Q: What does HSE give for tetragonal AgYTe2 (silver yttrium telluride) in P-42_1m?
A: The calculated VBM–CBM gap is 1.48 eV.

Q: What does r²SCAN give for rhombohedral TiWMoB6 (titanium tungsten molybdenum boride) in R3m?
A: The calculated VBM–CBM gap is 0.00 eV.

Q: What does GGA-PBE give for tetragonal Gd-Zn-Al compound Gd6ZnAl in P4/mmm?
A: The calculated VBM–CBM gap is 0.00 eV.

When HoScO3 (Pnma) is measured, the optical gap is 5.95 eV (extrapolated as a direct gap, at an unstated temperature, by spectroscopic ellipsometry, on a film).
Q: What does HSE give for monoclinic holmium scandium oxide in Cm (remark: 4f levels left out)?
A: The calculated VBM–CBM gap is 5.29 eV.

Q: What does r2SCANh give for orthorhombic Sr3TeO4I2 in Amm2?
A: The calculated VBM–CBM gap is 4.30 eV.

Q: What does r²SCAN give for cubic Ba2CdReO6 (barium cadmium rhenium oxide) in Fm-3m?
A: The calculated VBM–CBM gap is 0.18 eV.

Task: estimate the r2SCANh result for tetragonal Sr2AuTaO6 (strontium gold tantalum oxide) in I4/m.
Answer: calculated VBM–CBM gap 1.81 eV

When CsI (phase not stated) is measured, the band gap is 6.2 eV (Tl-activated, approximate).
Task: estimate the HSE result for CsI in Fm-3m.
Answer: calculated VBM–CBM gap 4.84 eV

Task: estimate the r²SCAN result for monoclinic LiLaSi2O6 in C2/c.
Answer: calculated VBM–CBM gap 5.45 eV

Task: estimate the an optimally tuned hybrid result for NaMgP in P-43m.
Answer: calculated VBM–CBM gap 2.99 eV

Experimentally, RuSi (P213) has a band gap of 0.31 eV (activated resistivity).
Task: estimate the HSE result for FeSi-type RuSi in P213.
Answer: calculated VBM–CBM gap 0.75 eV

In experiments on SnO2 (P42/mnm), the band gap is 3.5 eV (approximate).
Q: What does DD-RSH-CAM with spin-orbit coupling give for orthorhombic tin(IV) oxide in Imm2?
A: The calculated VBM–CBM gap is 3.39 eV.

When Bi2TeSe2 (alloy, R-3m) is measured, the band gap is 0.25 eV (ARPES at 10-80 K).
Task: estimate the HSE result for Bi2TeSe2 in R-3m.
Answer: calculated VBM–CBM gap 0.36 eV

Q: What does HSE give for hexagonal trilithium phosphide in P6_3/mmc?
A: The calculated VBM–CBM gap is 1.30 eV.

Experiment gives BC2N (phase not stated) a band gap of 2.1 eV (indirect, high-resolution EELS).
Q: What does r2SCANh give for rhombohedral BC2N in R3m?
A: The calculated VBM–CBM gap is 3.93 eV.

Q: What does r2SCAN+rVV10 give for monoclinic YMoBO6 in P2_1?
A: The calculated VBM–CBM gap is 3.64 eV.

Task: estimate the GGA-PBE result for TiTa3O6 in R-3.
Answer: calculated VBM–CBM gap 0.53 eV

Task: estimate the r²SCAN result for tetragonal CsAuBrCl2 in P4/mmm.
Answer: calculated VBM–CBM gap 0.44 eV

In the lab, Sc2O3 (bixbyite, Ia-3) shows a band gap of 6.3 eV.
Task: estimate the HSE result for rhombohedral scandium sesquioxide in R-3c.
Answer: calculated VBM–CBM gap 6.04 eV

Task: estimate the DD-r2SCANH with spin-orbit coupling result for rhombohedral Rb2Ca(SeO3)2 in R-3m.
Answer: calculated VBM–CBM gap 7.72 eV

Task: estimate the r²SCAN result for LiLaSi2S6 in P1.
Answer: calculated VBM–CBM gap 2.71 eV

Task: estimate the r²SCAN result for orthorhombic Sr2CoO3Cl in Pmmn.
Answer: calculated VBM–CBM gap 0.64 eV

Q: What does r2SCAN+rVV10 give for Na2PtSe2 in C2/m?
A: The calculated VBM–CBM gap is 0.88 eV.

Task: estimate the HSE result for orthorhombic disodium metasilicate in Cmc2_1.
Answer: calculated VBM–CBM gap 5.69 eV

Task: estimate the HSE result for rhombohedral NaAl(CO3)2 in R3.
Answer: calculated VBM–CBM gap 6.51 eV

Q: What does GGA-PBE give for orthorhombic Lu7Ni2Te2 (lutetium nickel telluride) in Imm2?
A: The calculated VBM–CBM gap is 0.00 eV.

Q: What does GW (G₀W₀@r2SCAN) give for monoclinic MgH2F4 in P2_1/c (start: r²SCAN)?
A: The calculated VBM–CBM gap is 13.28 eV.

Q: What does DD-r2SCANH with spin-orbit coupling give for rhombohedral tribarium diarsenate in R-3m?
A: The calculated VBM–CBM gap is 7.99 eV.

Q: What does HSE give for RbAlSb2 in Pna21?
A: The calculated VBM–CBM gap is 1.57 eV.

Q: What does r2SCAN+rVV10 give for Rb2PtN2 in Immm?
A: The calculated VBM–CBM gap is 1.12 eV.

Q: What does r²SCAN give for trigonal LiPaCu2P2 (lithium protactinium copper phosphide) in P-3m1?
A: The calculated VBM–CBM gap is 0.00 eV.

Task: estimate the HSEsol result for orthorhombic K2PdS2 (potassium palladium sulfide) in Immm.
Answer: calculated VBM–CBM gap 2.23 eV